[optB88-vdW//rev-vdW-DF2] bond scission of adsorbed SiH₃Cl that gives SiH₃* and Cl* on tungsten (110) (remark: the same calculation in rev-vdW-DF2 missed its lab check; it probably has a faster way to split; only an estimate, as no saddle converged): activation energy (E_a) relative to the adsorbed reactant state = 0.21 eV, E_a,app (from the gas-phase reactant) = -2.31 eV
[LAK on r²SCAN geometries] amorphous-phase InGaZnO₄, Ga atom (bonded to 4 O; 3.96 Å from the defect) at interstitial H (charge +1; as a hydroxyl; nearest metals In at 2.4 Å, Zn at 2.5 Å, Zn at 2.6 Å, In at 2.6 Å and Ga at 2.7 Å) (remark: such values missed their lab check; a learned potential made the glass): C_Q (e²qQ/h) of ⁷¹Ga = -19.4 MHz
[HSE06 on r²SCAN geometries] amorphous In-Ga-Zn oxide (In:Ga:Zn = 1:3:2), O atom (bonded to 1 In, 1 Ga and 1 Zn; 2.75 Å from the defect) at interstitial H (charge -1; as a hydroxyl; nearest metals Zn at 2.4 Å, Zn at 2.5 Å, Ga at 2.5 Å, Zn at 2.8 Å and In at 3.1 Å) (remark: such values missed their lab check; a learned potential made the glass; metals trap two of the electrons, and in HSE06 such forms are almost never as stable as charge +1; includes a lasting rearrangement of the glass): NQCC C_Q for ¹⁷O = 5.28 MHz
[r²SCAN molecular dynamics] Si (Fd-3m), recoiling Si atom, bonded to 4 Si, 144-atom cell at 0 K, kicked about 3° off [-1-1-1], 69° from pointing at a bonded neighbour, on a line that passes 2.0 Å from the Si atom 4.0 Å ahead: maximum kinetic energy of any atom other than the PKA at a recoil energy of 6.91 eV = 2.2 eV, maximum kinetic energy of any atom other than the PKA at a recoil energy of 8.29 eV = 2.3 eV, maximum kinetic energy of any atom other than the PKA at a recoil energy of 9.95 eV = 4.6 eV, maximum kinetic energy of any atom other than the PKA at a recoil energy of 10.9 eV = 0.2 eV, maximum kinetic energy of any atom other than the PKA at a recoil energy of 11.9 eV = 0.5 eV
[r²SCAN] amorphous In-Ga-Zn oxide (In:Ga:Zn = 3:1:2), O atom (bonded to 2 In and 2 Zn; 3.89 Å from the defect) at an O vacancy holding one H (charge +1; as H on metal; the missing O was bonded to 1 In and 3 Zn; nearest metals Zn at 2.0 Å, In at 2.1 Å, Zn at 2.4 Å, Zn at 2.5 Å and Zn at 3.4 Å) (remark: not checked against measurements; a learned potential made the glass; without the cell's charged background, about 0.2 eV higher per unit of positive charge; with the core hole its sign may differ): initial-state chemical shift of the O 1s binding energy from its mean in the defect-free film = 0.18 eV, initial-state O 1s core-level binding energy shift relative to the same atom in the defect-free structure = 0.04 eV
[DD-r²SCAN] diamond (C), V_C-Al_C associate, minimum-energy configuration at every charge state: relaxation volume ΔV_rel of the 0 charge state = 4.9 Å³, lowest (most negative or least positive) strain derivative of the formation energy among defect orientations, (001) biaxial tension, q = 0 = -316 meV/%, largest (most positive or least negative) strain derivative of the formation energy among defect orientations, (001) biaxial tension, q = 0 = -226 meV/%, dE_f/dε for uniaxial stress ∥ [110] (ε > 0 in tension, q = 0, min. over orientations) = -272 meV/%, strain derivative of the defect formation energy for uniaxial stress along [110] (tensile strain positive), charge state 0, maximum over defect orientations = -22 meV/%
[transition-state theory on optB88-vdW//r²SCAN+rVV10] Cu₂O(100) model of the Cu native oxide, with 5.6 bridging OH sites per nm², MoCl5 adsorbed on a full inhibitor layer of ethanol (bound by EtOH + OH* → C2H5O* + H2O; 5.6 per nm²), simulation cell cross-section 1.43 nm² (remark: not checked against measurements; the adsorbed precursor is ionized, so this holds only at about one per cell; with estimated vibrations): E_a(molecular desorption, 400 °C) in the Arrhenius rate law = 0.93 eV, log10 of the rate constant for non-dissociative desorption in s⁻¹ at 250 °C = 7.5, log10 of the rate constant for non-dissociative desorption in s⁻¹ at 400 °C = 9.6, log10 of the rate constant for non-dissociative desorption in s⁻¹ at 550 °C = 10.8
[r²SCAN] non-crystalline In–Ga–Zn oxide with [In]:[Ga]:[Zn] = 5:1:6, Zn atom (bonded to 4 O; to 5 O without the defect; 2.93 Å from the defect) at an O vacancy (charge 0; the missing O was bonded to 1 In and 3 Zn; nearest metals In at 1.5 Å, Zn at 1.5 Å, Zn at 2.4 Å, Zn at 2.9 Å and In at 3.5 Å) (remark: not checked against measurements; a learned potential made the glass; it may ionize in a larger cell; with the core hole its sign may differ): initial-state chemical shift of the Zn 1s binding energy from its mean in the defect-free film = 0.39 eV, initial-state Zn 1s core-level binding energy shift relative to the same atom in the defect-free structure = 0.69 eV
[DLPNO-CCSD(T)/CBS//B3LYP-D4 plus ωB97M-V/SMD solvation] HF-induced splitting of GeHF₂-SiH₃ (SiGe model cluster) at its Ge–Si bond under aqueous conditions, associative alternative to the lowest reaction path identified, at 1 M etchant with 3 more explicit waters (remark: this method missed its lab check; ωB97M-V's barriers for Ge and SiGe are far above those from measured etch rates): Gibbs free energy of activation ΔG‡ at 25 °C for the greatest climb from the reactants or any previously reached minimum = 210.1 kJ/mol
[a collision-limit estimate on ωB97M(2)//PBE0-D3(BJ)] gas-phase reaction [InH2(NH2)]2 → 2 InH2(NH2) (remark: not checked against measurements): common logarithm of an upper bound on the high-pressure-limit rate constant in s⁻¹ at 200 °C = -3.6, common logarithm of an upper bound on the high-pressure-limit rate constant in s⁻¹ at 300 °C = 0.5, common logarithm of an upper bound on the high-pressure-limit rate constant in s⁻¹ at 400 °C = 3.3
[PBEsol] LuCoC2 (Amm2), axes a < b < c: lattice constant a = 3.396 angstrom, b lattice parameter = 4.442 angstrom, lattice constant c = 5.859 angstrom; vs expt.: a = 3.423, b = 4.489, c = 5.992 Å (orthorhombic CeNiC2-type, 298 K, Amm2 setting, single crystal XRD, on the paper's own axes)
[DD-PBE0] absorbed moisture (a single H2O, molecular or as two -OH groups) in amorphous indium-gallium-zinc oxide with a metal atom ratio of 10:1:1, at a site beside a void where it rests at charge 0 as two hydroxyls, with O bonded to Zn at 2.11 Å, In at 2.16 Å, In at 2.26 Å, and O bonded to Zn at 2.10 Å, In at 2.14 Å, In at 2.39 Å (remark: a learned potential made the glass; not checked against measurements, and a related check on crystals missed; one site in one model; includes a lasting rearrangement of the glass): energy difference ΔE (two hydroxyls minus intact molecule) = -1.00 eV
[transition-state theory on optB88-vdW//r²SCAN+rVV10] amorphous Ta2O5 with 4.7 OH per nm², dimethylbis(methylcyclopentadienyl)hafnium adsorbed, 1.27 nm² cell (remark: not checked against measurements; one patch of a glass that a learned potential made; the slab has a lower form): E_a(molecular desorption, 250 °C) in the Arrhenius rate law = 1.46 eV, log10 of the rate constant for non-dissociative desorption in s⁻¹ at 150 °C = 1.0, log10 of the rate constant for non-dissociative desorption in s⁻¹ at 250 °C = 4.3, log10 of the rate constant for non-dissociative desorption in s⁻¹ at 350 °C = 6.6, log10 of the rate constant for non-dissociative desorption in s⁻¹ at 450 °C = 8.2
[LDA + Landauer transport] Co at the (11-22)[1-100] symmetric tilt grain boundary in hcp Ru, substituted for Ru, areal solute concentration 1.06 atoms/nm² (remark: the same calculation in r2SCAN missed its lab check on pure metals' clean boundaries; what a magnetic solute adds depends strongly on the functional; the functionals differ on the solute's moment; may not be converged; its magnetic state is unsure): change in specific resistance relative to the clean grain boundary = 0.015 fΩ m², Sharvin-corrected specific resistance = 0.405 fΩ m², average reflection probability R = 40.5 %, Landauer–Büttiker conductance per unit area = 0.9990 ×10¹⁵ S/m²
[HSE06] a-InGaZnO (In:Ga:Zn = 1:2:1) with one O atom replaced by N, O site originally coordinated by Zn (1.99 Å), two In (2.16 and 2.23 Å) and Ga (2.18 Å) (remark: a learned potential made the glass; not checked against measurements, and a related check on crystals missed; one site in one model): reaction energy for filling the oxygen vacancy with ½N₂ (charge state 0 → -1, Fermi level at the CBM, negative if favorable) = 0.38 eV, reaction energy for filling the oxygen vacancy with ½N₂ (charge state +2 → -1, Fermi level at the CBM, negative if favorable) = -0.41 eV
[rev-vdW-DF2] Sn(NO₃)₄ crystal, P21/c molecular crystal with 4 formula units in the primitive unit cell (remark: this method missed its lab check on differences between like compounds; probably too high, as the crystal has no thermal expansion or disorder): solid-to-vapor entropy change at 1 bar and 298 K = 205 J/(mol K)
[r²SCAN ΔSCF] amorphous In-Ga oxide (In:Ga = 3:1), O atom (of a hydroxyl; neighbours Ga at 1.93 Å (which has 4 O), In at 2.23 Å (6 O); H at 0.980 Å; 0.98 Å from the defect) at interstitial H (charge +1; as a hydroxyl; nearest metals Ga at 2.5 Å, In at 2.7 Å, Ga at 2.9 Å, Ga at 3.2 Å and In at 3.2 Å) (remark: a learned potential made the glass; without the cell's charged background, about 0.2 eV higher per unit of positive charge): core-electron binding energy shift ΔCEBE of O 1s from the O mean in the defect-free film = 2.11 eV
[r²SCAN+rVV10] fluorinated α-Al₂O₃ (0001) surface with an F coverage of 15.3 nm⁻², reaction Al* + 3 F* + Hhfac(g) → Al vacancy + AlF2(hfac)(g) + HF(g) at a top Al atom (originally bonded to 3 O and 3 F), 1.37 nm^2 surface supercell (remark: this method missed its lab check on which materials etch): overall reaction energy per removed atom = 3.91 eV
[r²SCAN + dilute-defect thermodynamics] Mo5Si3 (I4/mcm), Mo on Si's site, site of multiplicity 4 and symmetry 422 (remark: not checked against measurements): apparent defect formation energy at 300 °C, stoichiometric composition = 2.14 eV, effective defect formation energy E_f,eff from the local Arrhenius slope of concentration at 300 °C, off-stoichiometric with 0.2 at.% excess Mo = 1.01 eV, effective defect formation energy E_f,eff from the local Arrhenius slope of concentration at 300 °C, off-stoichiometric with 0.2 at.% excess Si = 3.84 eV
[RPBE//PBE0-D3(BJ)] gas-phase reaction Ta(CH3)3Cl2 → Ta(CH3)3Cl + Cl (remark: not checked against measurements): enthalpy change for the reaction at 298 K = 392.1 kJ/mol
[binary-encounter-Bethe (BEB) theory on Hartree-Fock orbitals with an ωB97M-V threshold] gaseous IrBr2, name: iridium dibromide (remark: not checked against measurements; Hartree-Fock's electronic state may differ from DFT's): total electron-impact ionization cross section at 10 eV = 0.0132 Å², total electron-impact ionization cross section at 12 eV = 0.307 Å², total electron-impact ionization cross section at 15 eV = 2.21 Å², total electron-impact ionization cross section at 20 eV = 5.35 Å², total electron-impact ionization cross section at 30 eV = 9.23 Å², total electron-impact ionization cross section at 50 eV = 12.0 Å²
[ωB97M-V//ωB97X-D3(BJ)] the gas-phase dissociation GeCl3(acac)⁺ (rearranged) → GeCl3 + acac⁺ (rearranged), acac: acetylacetonato (remark: not checked against measurements): ΔE of dissociation at 0 K = 2.34 eV
[r²SCAN] cubic NiAl (#221), (111) equi-biaxial tensile straining with free Poisson relaxation perpendicular to the plane: elastic strain energy per atom under a biaxial strain of 0.8% = 1.8 meV atom⁻¹, elastic strain energy per atom under a biaxial strain of 2% = 11.2 meV atom⁻¹, elastic strain energy per atom under a biaxial strain of 4% = 42.6 meV atom⁻¹, elastic strain energy per atom under a biaxial strain of 6% = 91.4 meV atom⁻¹, elastic strain energy per atom under a biaxial strain of 8% = 154.6 meV atom⁻¹
[scalar-relativistic MP2] isolated neutral Mg–Mo atom pair, pair energy minus the sum of the isolated-atom energies, lowest state found (remark: not checked against measurements): interatomic potential energy U(r) at r = 2.4 Å = 0.196 eV, interatomic potential energy U(r) at r = 2.6 Å = -0.179 eV, interatomic potential energy U(r) at r = 2.8 Å = -0.314 eV